Simulation summary

The (100) surface of RuCoGeSi (P21) (9.3 Å film) was studied in DFT-PBE, where its density of states within about 0.2 eV of the Fermi level equals 0.597 states/eV per atom and its largest spin moment on one atom equals 0.000 μB.
Within DFT (r2SCAN), a neutral Ge vacancy (next to 2 Ge, 3 Si, 2 Ta and 3 W) in Ta2W2Ge3Si5 (Pm) (24-atom cell, from the pure elements) is found to have a defect formation energy of 2.2 eV.
The (11-20) surface of MgPbO3 (R3c) (8.1 Å film) was studied in DFT-PBEsol, where its ionization potential equals 6.9 eV.
the (100) PbSn₄Se₅ surface (I4/mmm, No. 139) (4.3 Å thin film) was studied in DFT (r2SCAN), where its theoretical smallest direct gap equals 1.639 eV.
Within PBE+D3(BJ), an antimony atom occupying a tellurium lattice site (site 3 of 4) in ordered MoS₀.₂₅Se₀.₇₅Te (P3m1, No. 156) (1 of 12 replaced) (remark: doubtful) is found to have a net spin moment of the cell of 0.282 μB and a largest spin moment on one atom of 0.038 μB.
Within revTPSS, Ca2MgP2O8 (R-3m) is found to have an energy of formation of -2.7 eV per atom.
The (11-20) surface of Al2CS (R3m) (6.9 Å film) was studied in DFT (LDA), where its electron affinity equals 3.8 eV.
A sheet of Ge2SSe (P21/m) (2 layers) was studied in DFT (LDA), where its cleavage energy equals 0.5 J/m².
the (010) Ge₃SSeTe surface (Cm, No. 8) (10.0 Å thin film) was studied in DFT (r2SCAN), where its theoretical smallest direct gap equals 0.856 eV.
Within revPBE, the (010) GeSi₂N₄ surface (P2₁/m, No. 11) (7.4 Å thin film) is found to have an electron affinity of 4.6 eV.
Within DFT (r2SCAN), a neutral vacant aluminum site (next to 4 P) in Al₃P₂As (P3m1, No. 156) (24-site supercell) (remark: doubtful: the moment doesn't fit the electron count, so bands are partly filled on this k-mesh) is found to have a theoretical widest gap near the Fermi level of 1.191 eV and a theoretical gap between filled and empty levels of 0.000 eV.
A manganese atom occupying a magnesium lattice site (next to 4 In and 8 Mg) in Mg₆AgIn (P4/mmm, No. 123) (1 of 24 replaced) was studied in DFT (r2SCAN) (remark: doubtful: it includes the strain energy of another functional's geometry), where its substitution energy equals 0.3 eV.
the (112̄0) Si₅CGe₄ surface (R3m, No. 160) (3.8 Å thin film) was studied in DFT-PBEsol, where its electron affinity equals 4.5 eV.
Within PET-OMat-S (machine-learned potential), Fe2Co3PtNi2 (Fmm2) is found to have a volume of 12 Å³ per atom.
the (010) Ta₄WTiC₆ surface (C2/m, No. 12) (4.7 Å thin film) was studied in DFT-PBE, where its density of states within about 0.2 eV of the Fermi level equals 0.668 states/eV per atom.
Within PBE+D3(BJ), a bromine atom occupying a tellurium lattice site (site 1 of 4) in BiSbSeTe₂ (Cm, No. 8) (1 of 12 replaced) (remark: doubtful) is found to have a net spin moment of the cell of 0.264 μB and a largest spin moment on one atom of 0.021 μB.
In the lab, MoS2 (P63/mmc) shows an electron affinity of 4 eV. Within PBE+D3(BJ), a 2D form of rhombohedral molybdenum disulfide (layer count 4) (remark: doubtful) is found to have an electron affinity of 4.2 eV.
Within DFT (LDA), Ag₅Al (P2/m, No. 10) is found to have a density of states within about 0.4 eV of the Fermi level of 0.295 states/eV per atom.
ordered Si₀.₅Sn₀.₃₇₅Ge₀.₁₂₅ (P4̄3m, No. 215) was studied in DFT-PBE, where its density of states within about 0.4 eV of the Fermi level equals 0.038 states/eV per atom, its shear modulus (Hill average) equals 39.91 GPa, its Young's modulus (Hill average) equals 97.62 GPa, its highest zone-centre vibration of the computed cell equals 347.5 cm⁻¹, its energy of mixing from SiSn and SiGe in the F-43m structure equals 23.81 meV/atom and its Poisson's ratio (Hill average) equals 0.223.
A sheet of WMoO6 (Pm) (2 layers) was studied in DFT (LDA) (remark: doubtful), where its electron affinity equals 7.2 eV.
When SnO2 (rutile, P42/mnm) is measured, the ionisation energy is 8.5 eV. Within DFT-PBE, the (100) rutile tin dioxide surface (9.7 Å thin film) is found to have an ionization potential of 8.0 eV.
the (010) GeSiN₂O surface (Cm, No. 8) (4.5 Å thin film) was studied in hybrid DFT (HSE06), where its theoretical band gap equals 1.9 eV.
A neutral hydrogen interstitial in ordered Ge₀.₂₅Si₀.₇₅ (P3m1, No. 156) (Si-rich limit, 48-atom supercell) was studied in DFT-PBEsol, where its defect formation energy equals 1.4 eV.
Within SevenNet-l3i5 (machine-learned potential), CoAl₄ (R3̄m, No. 166) is found to have an elastic constant C44 of 21.39 GPa.
Within RPBE+D3, a film with its surfaces parallel to the (001) planes of SiO₂ (silica) (thickness ≈ 9 Å) is found to have an electron affinity of 3.7 eV.
Within HSE06@PBE, the (10-10) surface of AlInO3 (P63/mmc) (11.4 Å film) is found to have an ionization potential of 6.8 eV.
Within r2SCAN+rVV10, a 2D form of PbPTe₃ (R3̄, No. 148) (layer count 2) is found to have a mean distance to the nearest neighbour of 2.577 Å, a height between the outermost atoms of 10.91 Å and a mean spacing of the layers of 7.150 Å.
In experiments on Fe0.5Co0.5 (alloy), the ordered moment is 2.9 μB (for Fe, neutron diffraction). CoFe (R3̄m, No. 166) was studied in DFT-PBE, where its density of states within about 0.2 eV of the Fermi level equals 1.089 states/eV per atom, its mean Fermi velocity equals 2.884 10⁵ m/s, its spin polarisation near the Fermi level equals -64.98 % and its largest spin moment on one atom equals 2.505 μB.
Within r2SCAN+rVV10, a neutral vacant oxygen site in spinel nickel germanate (28-site supercell) is found to have a net spin moment of the cell of 16 μB and a largest spin moment on one atom of 1.656 μB.
the (112̄0) ordered Mg₀.₈Cd₀.₂Se surface (R3m, No. 160) (4.3 Å thin film) was studied in AM05, where its theoretical band gap equals 3.0 eV.
Within PET-OMat-S (machine-learned potential), a neutral vacant bismuth site in beta-potassium bismuth sulfide (28-atom supercell, elemental reference states) is found to have a defect formation energy of 4.5 eV.
Within r2SCAN+rVV10, the (001) TiGeSi surface (C2/c, No. 15) (10.8 Å thin film) is found to have a work function of 4.0 eV.